Lattice thermal conductivity at 300 K: theory against experiment

Cu2O (Pn-3m): calculated: Boltzmann equation in PET-MAD, on a structure that the potential relaxed and DFT didn't, by the Boltzmann equation in a learned potential 4.17 W/(m K) | expt.: 5.58 W/(m K) (thermal conductivity, cuprite, 299 K); 5.6 W/(m K) (thermal conductivity, single crystal, 300 K); 0.0544 W/(cm K), or 5.44 W/(m K) (thermal conductivity, 296.6 K, 99.9% pure, crystals with polycrystalline interface)
BaCu2Se2 (Pnma): calculated: Boltzmann equation in r2SCAN+rVV10 0.86 W/(m K) | expt.: 1.06 W/(m K) (thermal conductivity, polycrystal, 97% dense, 303 K, laser flash)
YAG (Y3Al5O12) (Ia-3d): calculated: Boltzmann equation in r2SCAN 9.6 W/(m K); r2SCAN meta-GGA 9.6 W/(m K) | expt.: 13.4 W/(m K) (thermal conductivity, cubic, single crystal, 300 K); 12.9 W/(m K) (thermal conductivity); 12.6 W/(m K) (thermal conductivity, 298 K); 11.2 W/(m K) (thermal conductivity, garnet, 300 K)
PbBi4Te7 (P-3m1): calculated: r2SCAN+rVV10 1.2 W/(m K) | expt.: 0.52 W/(m K) (thermal conductivity, along c, 295 K, less the electrons' part, phonon part of the measured thermal conductivity); 1.71 W/(m K) (thermal conductivity, in the basal plane, 295 K, less the electrons' part, phonon part of the measured thermal conductivity)
V5Si3 (I4/mcm): calculated: r2SCAN meta-GGA 16 W/(m K) | expt.: 12.56 W/(m K) (thermal conductivity, 293 K); 13 W/(m K) (thermal conductivity, 293 K)
BiCuSeO (P4/nmm): calculated: DFT (PBEsol) 1.662 W/(m K); PET-OMAD-S (machine-learned potential) 1.502 W/(m K) | expt.: 0.89 W/(m K) (thermal conductivity, polycrystal, 90% dense, 300 K, laser flash)
half-Heusler TmNiSb: calculated: r2SCAN meta-GGA 11 W/(m K) | expt.: 4.4 W/(m K) (thermal conductivity, 295 K, measured total)
nevskite (BiSe): calculated: r2SCAN+rVV10 1.5 W/(m K) | expt.: 0.6 W/(m K) (thermal conductivity, 300 K, less the electrons' part)
CrOCl (Pmmn): calculated: r2SCAN+U+rVV10 28 W/(m K) | expt.: 2.18 W/(m K) (thermal conductivity, single crystal, along c, 300 K, frequency-domain thermoreflectance); 21.6 W/(m K) (thermal conductivity, single crystal, in the basal plane, 300 K, frequency-domain thermoreflectance)
monoclinic ZnWO4: calculated: Slack's formula on r2SCAN's elastic constants 3.2 W/(m K); Boltzmann equation in r2SCAN 4.38 W/(m K); Boltzmann equation in the hybrid HSE06, by the Boltzmann equation in HSE06 3.65 W/(m K); r2SCAN meta-GGA 4.4 W/(m K); Boltzmann equation in the hybrid HSE06 3.65 W/(m K); Boltzmann equation in r2SCAN+U 4.5 W/(m K); PET-OMAD-S (machine-learned potential) 4.063 W/(m K); Boltzmann equation in PET-MAD, on a structure that the potential relaxed and DFT didn't, by the Boltzmann equation in a learned potential 3.42 W/(m K) | expt.: 4.76 W/(m K) (thermal conductivity, along a, 300 K, steady-state longitudinal heat flow); 4.54 W/(m K) (thermal conductivity, along c, 300 K, steady-state longitudinal heat flow); 3.17 W/(m K) (thermal conductivity, along b, 300 K, steady-state longitudinal heat flow)
LBO (LiB3O5) (Pna21): calculated: Boltzmann equation in PET-MAD, on a structure that the potential relaxed and DFT didn't, by the Boltzmann equation in a learned potential 4.74 W/(m K); Boltzmann equation in r2SCAN 5.72 W/(m K); r2SCAN meta-GGA 5.7 W/(m K) | expt.: 3.5 W/(m K) (thermal conductivity, single crystal); 3.6 W/(m K) (thermal conductivity, single crystal, direction-dependent)
α-Ta: calculated: r2SCAN meta-GGA 93 W/(m K) | expt.: 0.55 W/(cm K), or 55 W/(m K) (thermal conductivity, bcc, 295 K); 0.54 W/(cm K), or 54 W/(m K) (thermal conductivity, bcc (α)); 0.575 W/(cm K), or 57.5 W/(m K) (thermal conductivity, bcc, 298 K)
alpha-MnTe (P63/mmc): calculated: r2SCAN+rVV10 2.2 W/(m K) | expt.: 0.013 W/(cm K), or 1.3 W/(m K) (thermal conductivity, 298 K, stoichiometric)
perovskite BaZrS3 (Pnma): calculated: Boltzmann equation in r2SCAN+rVV10 1.97 W/(m K); Boltzmann equation in PET-MAD, on a structure that the potential relaxed and DFT didn't, by the Boltzmann equation in a learned potential 2.03 W/(m K); r2SCAN+rVV10 2 W/(m K) | expt.: 1.55 W/(m K) (thermal conductivity, 295 K, time-domain thermoreflectance)
CaMg2Bi2 (P-3m1): calculated: Boltzmann equation in PET-MAD, on a structure that the potential relaxed and DFT didn't, by the Boltzmann equation in a learned potential 3.81 W/(m K) | expt.: 2.9 W/(m K) (thermal conductivity, polycrystal, 302 K, less the electrons' part)
B2 NiAl (Pm-3m): calculated: r2SCAN meta-GGA 19 W/(m K) | expt.: 76 W/(m K) (thermal conductivity, B2, 298 K)